| Crystal | Symmetry | Case | Functional | Remark | Theoretical bandgap energy [eV] | expt. |
|---|---|---|---|---|---|---|
| KZrSbO5 | C2/c | fixed KZrPO5 cell | HSE06 | - | 3.84 | - |
| Ca4Cu | Pm-3m | - | r²SCAN | - | 0.00 | - |
| SrCdOTe | Cmc2_1 | - | HSE06 | - | 2.08 | - |
| C40 tantalum digermanide | P6_422 | - | HSE06 | - | 0.00 | band gap = 0 eV (C40, a metal, no gap) |
| K2OsO2Br4 | I4/mmm | - | r2SCAN+D3(BJ)-ATM | - | 1.98 | - |
| LaYMo2N6 (lanthanum yttrium molybdenum nitride) | Amm2 | -1.5% equibiaxial strain in (010) | HSE06 | - | 1.49 | - |
| Sr2ZnSe2F2 | P-4m2 | fixed Sr2ZnTe2F2 cell | RS-DDH | - | 2.90 | - |
| Cs3Rb2CuSb2 | R-3m | - | evGW@r2SCAN | - | 2.22 | - |
| SrCa2NSb | P4/mmm | - | DD-r2SCANH | - | 1.14 | - |
| rubidium silicide | P3m1 | - | HSEsol | - | 0.00 | - |
| YZrInGa | F-43m | - | HSE06 | - | 0.00 | - |
| Mg-Sc-Cu compound Mg2Sc2Cu | I4/mmm | -1.5% [100] uniaxial strain, lateral dimensions fixed | HSE03 | - | 0.00 | - |
| CaMgSn | Pnma | - | vdW-DF-cx | - | 0.00 | - |
| In6NP2As3 | P3m1 | +2% biaxial strain in the (0001) plane | HSE06 | - | 0.00 | - |
| RbLiZnS2 (rubidium lithium zinc sulfide) | C2/c | +1.5% equibiaxial strain in (100) | HSE06 | - | 3.73 | - |
| GeBi2Te4 | R-3m | uniaxially strained by -3.6% along [1-100] | HSE06 | - | 0.82 | unstrained GeBi2Te4 (R-3m): band gap = 0.2 eV |
| HgTe | F-43m | at 4 GPa | HSE06 | - | 0.19 | HgTe (F-43m) at ambient pressure: band gap = 0 eV (a semimetal, at an unstated temperature) |
| AgFeI4 (silver iron iodide) | I-4 | - | B1WC | not the ground state | 1.60 | - |
| Zn8Se5Te3 | P3m1 | - | WC | - | 0.33 | - |
| Ga2NP | R3m | -1% uniaxial strain along [1-100] | optB88-vdW | - | 0.00 | - |
| beta-Co2As2O7 | C2/m | - | HISS | - | 5.18 | - |
| HfNbO4 (hafnium niobium oxide) | I-4m2 | - | SCAN | - | 0.00 | - |
| Ca3AlN (calcium aluminum nitride) | Pm-3m | - | r²SCAN | - | 0.00 | - |
| Al5P4Sb | I-4 | -1.5% equibiaxial strain in (001) | PBEsol | - | 1.15 | - |